DFT results

Formula, Space group, Case, Functional, Remark, Result, lab value
InAl3P3As, Pmm2, "neutral P vacancy (site 3 of 3), 64-atom cell", LDA, -, total magnetization of the cell 1.001 μB; maximum local spin moment 0.035 μB, -
HfTiSi2O8(001), No. 71, t_film = 9.6 Å, HSE06, -, surface energy 1.32 J/m2, -
WZ indium(III) arsenide, -, -, HSE06, -, a 4.311 angstrom; lattice constant c 7.077 angstrom; crystallographic density D_x 5.531 g/cm^3; average nearest-neighbor distance 2.643 angstrom; mean separation ⟨d⟩ between indium and its 4 closest neighbors 2.645 angstrom, "a = 4.274 Å (wurtzite); InAs (zincblende, F-43m): density = 5.7 g/cm³ (298 K)"
Ca2CoTeO6, P21/c, -, PBEsol, without LO-TO splitting, ω_max(Γ) 614 1/cm, "highest zone-centre phonon = 725 cm⁻¹ (powder, 295 K, unpolarised Raman scattering)"